Simulation summary

VO2 in P42/m, No. 84 was studied in r2SCAN+U, where its volume equals 10 Å³ per atom. Experiment gives VO2 (P21/c) a volume of 9.84 Å³/atom (diffraction).

AcCoO3 in R-3c, No. 167 was studied in r²SCAN, where its mass that the first step gives off as O2 equals 7.2 %.

Within r2SCAN+U, Mg7VO8 in R-3m, No. 166 is found to have a formation energy of -2.9 eV per atom.

Within r²SCAN, Sr3WCr2MnCu2 in P3m1, No. 156 is found to have a density of 5.36 g/cm³, an energy above competing phases of 531 meV/atom, a cohesive energy of 3.00 eV/atom and a states at Fermi level of 0.54 per eV per atom.

Within r²SCAN, Ta2MnB2 in P4/mbm, No. 127 is found to have a formation energy of -0.7 eV per atom.

Within r2SCAN+U, LiCaCu3Os3O12 in R-3, No. 148 is found to have a shear modulus of 83 GPa and a Young's modulus of 216 GPa.

Within r²SCAN, Y2CuHfO6 in Pbcn, No. 60 is found to have a formation energy of -3.2 eV per atom.

Within r2SCAN+U, Co3(AsO4)2 in Amm2, No. 38 is found to have a magnetic moment of 0.0 μB per atom.

Sr2V2O5 in Pnma was studied in r2SCAN+U, where its shear modulus equals 60 GPa and its Young's modulus equals 157 GPa.

Gd3Ni2Pb in P-3m1, No. 164 was studied in r²SCAN (remark: the magnetic order is undecided), where its largest atomic moment equals 7.12 μB, its magnetisation equals 1.76 T, its size of the spin polarisation at Fermi level equals 11 % and its lead of parallel spins over the best other order equals 2 meV per magnetic atom.

Within r²SCAN, Sr2LaTaO6 in P21/c, No. 14 is found to have a density of 6.52 g/cm³, an energy above competing phases of 5 meV/atom and a cohesive energy of 6.62 eV/atom.

Within r2SCAN+U, CoPtGa2O6 in R-3m is found to have a volume of 11 Å³ per atom.

Within r2SCAN+rVV10, Ge2SiP4 in Pnma, No. 62 is found to have a density of 3.10 g/cm³, an energy above competing phases of 56 meV/atom and a cohesive energy of 3.90 eV/atom.

Within r²SCAN, Ba5Fe8Co2As10 in I4/m, No. 87 is found to have a largest atomic moment of 2.92 μB, a magnetisation of 0.00 T and a size of the spin polarisation at Fermi level of 0.00 %.

Within r2SCAN+rVV10, Sb4Se5S in P-3m1 is found to have a density of 5.67 g/cm³, an energy above competing phases of 102 meV/atom and a cohesive energy of 2.97 eV/atom.

Within r²SCAN, a (110)-oriented surface of CaSiO3 in C2/c, No. 15 is found to have an ionization energy of 6.4 eV.